DFT results

r2SCAN gives HfAu4 [I4/m] a cell volume per atom of 18 Å3/atom.
HSE06 gives ordered PbSe0.25Te0.75 [P4/mmm] ((110) biaxial strain, ε = -1.5%) a calculated minimum direct band gap of 0.667 eV, an energy difference ΔE with respect to the unstrained lattice of 6.083 meV atom⁻¹ and an avg. in-plane stress (+ = tension) of -2.030 GPa.
PBEsol predicts that V2W2O11 [R-3m] (remark: doubtful) has an orientationally averaged effective hole mass (harmonic average) of 2.185 m_0.
HSE06 gives cadmium diarsenide [P4_32_12] a calculated minimum direct band gap of 1.493 eV.
r2SCAN+D3(BJ) predicts that TiSHI [R3m] has a cell volume per atom of 17 Å3/atom.
r2SCAN predicts that ordered Zr0.5Ti0.5CuSi2 [P4mm] has a room-temperature resistivity of 32 uOhm cm.
PET-OMat-S (machine-learned potential) predicts that Li4MgN2 [R-3m] has a Hill shear modulus of 34.93 GPa, an E_Hill of 88.16 GPa, a single-crystal elastic constant C11 of 113.5 GPa, a single-crystal elastic constant C12 of 28.74 GPa, a single-crystal elastic constant C13 of 21.95 GPa and a single-crystal elastic constant C33 of 196.4 GPa.
AM05 predicts that NbW2 [C2/m] has an average DOS within approximately ±0.2 eV of the Fermi level of 0.459 states/eV per atom.
HSE06 predicts that HfPdCuSi2 [I-4m2] has a heat of formation of -0.7 eV/atom.
MS-B86bl predicts that BaSrAlGe [Amm2] has a heat of formation of -0.4 eV/atom.
HSE06 predicts that SrGa2O4 [P21] has a transverse elastic wave velocity in the polycrystal of 2.876 km/s and a Debye temperature (elastic) of 388.9 K.
r2SCAN-L predicts that zinc metasilicate ilmenite has a cell volume per atom of 9 Å3/atom. In experiments on ZnSiO3 (C2/c), the volume is 11.05 Å³/atom (diffraction).
r2SCAN gives Zr3Zn [I4/mmm] a heat of formation of -0.1 eV/atom.
PET-OMat-S (machine-learned potential) predicts that MgAu2SnSe3Te [Cm] (remark: without LO-TO splitting) has a highest-frequency Γ mode without LO–TO splitting of 268 1/cm.
PBEsol predicts that PNO [I212121] (+2% biaxial strain in the (010) plane, other dimensions held) has a calculated VBM–CBM gap of 4.8 eV.
optB88-vdW gives Ta5Ru [Cmmm] (+1.5% uniaxial deformation along [100]) an average DOS within approximately ±0.2 eV of the Fermi level of 0.783 states/eV per atom.
r2SCAN predicts that B2 CoGa [Pm-3m] (at 9 GPa) (remark: without LO-TO splitting) has a highest-frequency Γ mode without LO–TO splitting of 267 1/cm.
TM gives ordered GaP0.2As0.8 [I-4m2] ((001) biaxial strain, ε = -1.6%) (remark: doubtful: the cell may not be fully relaxed) a cell volume per atom of 22 Å3/atom.
HSE06 predicts that FePt4 [I4/m] has a calculated VBM–CBM gap of 0.0 eV.
r2SCAN predicts that MgAg2SnSe4 [I-42m] has a lowest optical phonon frequency at Γ (imaginary shown as negative) of 35.07 1/cm, a direction-averaged lattice contribution to the thermal conductivity at 300 K of 0.817 W/(m·K), a κ_lat ⊥ c at 300 K of 0.894 W/(m·K), a lattice contribution to the c-axis thermal conductivity at 300 K of 0.663 W/(m·K) and an orientation-averaged phonon thermal conductivity at 300 K for isotopically pure material of 0.823 W/(m·K).
MACE-MPA-0 (machine-learned potential) gives Nb5Ga [P2/m] (-1.5% uniaxial deformation along [100]) a cell volume per atom of 18 Å3/atom.
BEEF-vdW predicts that Cu2AuBiSe4 [I-42m] (remark: doubtful: the cell and its end members may not have kept one structure) has a mixing enthalpy with respect to I-42m Cu3BiSe4 and I-42m Au3BiSe4 of 6.232 meV atom⁻¹.
optPBE-vdW predicts that Sc4Ag4Al3Ga [Imm2] has an average DOS within approximately ±0.4 eV of the Fermi level of 0.705 states/eV per atom.
PBEsol gives HfSn2GeO8 [Cmmm] a CBM effective mass of 0.27 m_0.